Cs2AgYF6 (P4/mmm), P4/mmm order with 33% unlike pairs by WC (remark: doubtful: it includes the strain energy of another functional's geometry) -> ΔE relative to the Fm-3m configuration 38.71 meV per atom
SnZrCs4I12 (#166), +1.5% biaxial strain in the (11-20) plane by PBE -> cell volume per atom 49.4 Å3/atom
Ni2CuAl3 (P4mm), +1.6% uniaxial strain along [001] by PW91 -> cell volume per atom 12.8 Å3/atom
Na2NCl (#187) by PET-MAD-S 1.6 (machine-learned potential) -> cell volume per atom 19.0 Å3/atom
NbWZnKO6 (#216) by PBE -> cell volume per atom 12.6 Å3/atom
AuInO2 (R-3m) by PBEsol (remark: without LO-TO splitting) -> highest-frequency Γ mode without LO–TO splitting 625 cm-1
TlGaSe2 (I222), +1% uniaxial strain along [010] by PBE -> largest Ga–ligand distance in the first coordination shell 4.080 Å, ⟨ε⊥⟩ -0.304 %
SnSi7 (#215), -1% biaxial strain in the (001) plane by optB88-vdW -> cell volume per atom 21.8 Å3/atom
CaCsI3 (#62), on the lattice of RbCaI3 by PBEsol -> electron band mass 0.68 mₑ
LiH (Fm-3m), -2% biaxial strain in the (001) plane by GW (G0W0 from PBE) -> theoretical bandgap energy 4.50 eV
Zn2SeTe (#156), at 4 GPa by Stillinger-Weber (force field) (remark: without LO-TO splitting) -> highest-frequency Γ mode without LO–TO splitting 328 cm-1
Mo2W3 (#69), -1.2% biaxial strain in the (100) plane by PET-OMAD-S (machine-learned potential) -> E(ε) − E(0) 6.236 meV per atom, direction-averaged in-plane stress σip (positive for tension) -5.471 GPa
ZnHgS2 (#156) by HSE06@PBE -> theoretical bandgap energy 1.25 eV
Al2InP3 (#156) by PBEsol -> elastic constant C13 43.76 GPa, elastic constant C33 152.2 GPa, elastic constant C44 35.30 GPa, Hill-averaged Poisson ratio 0.282, empirically estimated Vickers hardness 6.091 GPa, longitudinal acoustic velocity (polycrystalline average) 6.355 km/s
SbVSe4 (#187), +2% biaxial strain in the (0001) plane, other dimensions held by PBE+D3(BJ) -> theoretical bandgap energy 0.00 eV
WC-type NbN, +0.75% shear strain between [0001] and [1-100] by PET-MAD-S 1.6 (machine-learned potential) -> E(ε) − E(0) 0.321 meV per atom, tangential stress 1.424 GPa
GeSc2TiO6 (#146) by PBEsol -> theoretical bandgap energy 1.67 eV
SnSSe (C2/m), +2% uniaxial strain along [010], other dimensions held by PBE+D3(BJ) -> mean NN distance 2.633 Å, shortest bond length from Se to its first coordination sphere 2.700 Å, largest Se–ligand distance in the first coordination shell 2.721 Å
Ni7K4Si2 (#166) by PBE -> cell volume per atom 19.0 Å3/atom
eitelite MgNa2C2O6, at 7.5 GPa by r2SCAN (remark: doubtful) -> harmonic mean of the directional hole effective masses 5.811 mₑ
CdIn2HfO4 (P-3m1) by r2SCAN+rVV10 (remark: doubtful) -> N(EF) 0.142 states/eV per atom
AlB2-type ZrB2 by LDA -> DOS near EF (about ±0.2 eV) 0.096 states/eV per atom
B20 MnSi (#198), +1.6% uniaxial strain along [111] by PBE -> theoretical bandgap energy 0.00 eV; vs measured: unstrained MnSi (P213): band gap = 0 eV (a metal, no gap)
O3-CoNaO2 (#166) by TPSS (remark: doubtful) -> harmonic mean of the directional hole effective masses 4.139 mₑ
Mo2WC3 (#187) by r2SCAN -> DOS near EF (about ±0.2 eV) 0.184 states/eV per atom
CdSiAsBr (#156) by rev-vdW-DF2 -> theoretical bandgap energy 0.00 eV
Sn2Pt (#225), on the lattice of PtAl2 by PBE -> DOS near EF (about ±0.2 eV) 0.278 states/eV per atom, mean carrier speed at the Fermi energy 7.897 10⁵ m/s, Drude ħω_p (rms average over x, y and z) 5.603 eV, bulk resistivity × MFP, directional mean 15.42 10⁻¹⁶ Ω m²
RuCo3GeSi3 (R3), -1.5% biaxial strain in the (0001) plane by PBEsol (remark: doubtful) -> E(ε) − E(0) 6.143 meV per atom, direction-averaged in-plane stress σip (positive for tension) -5.861 GPa
GaS (P-6m2), +3% biaxial strain in the (0001) plane, other dimensions held by PBE+D3(BJ) (remark: doubtful) -> average high-frequency dielectric constant 6.511, static refractive index n(0) averaged over directions 2.552; vs measured: unstrained GaS (P63/mmc): refractive index = 2.715 (at 633 nm); unstrained GaS (hexagonal, P63/mmc): electronic permittivity = 6.7 (in the basal plane)
Cr4AlS8 (F-43m), on the lattice of Mo4AlS8 by PBEsol -> mean NN distance 2.273 Å, ⟨dNN⟩ (Cr site, 9-fold coordination) 2.581 Å
CdSnS2 (P4mm), at 2 GPa by RPBE (remark: doubtful) -> DOS near EF (about ±0.2 eV) 0.186 states/eV per atom
zincblende MgS by PET-OMat-S (machine-learned potential) -> cell volume per atom 23.1 Å3/atom; vs measured: MgS (Fm-3m): volume = 17.61 Å³/atom (diffraction)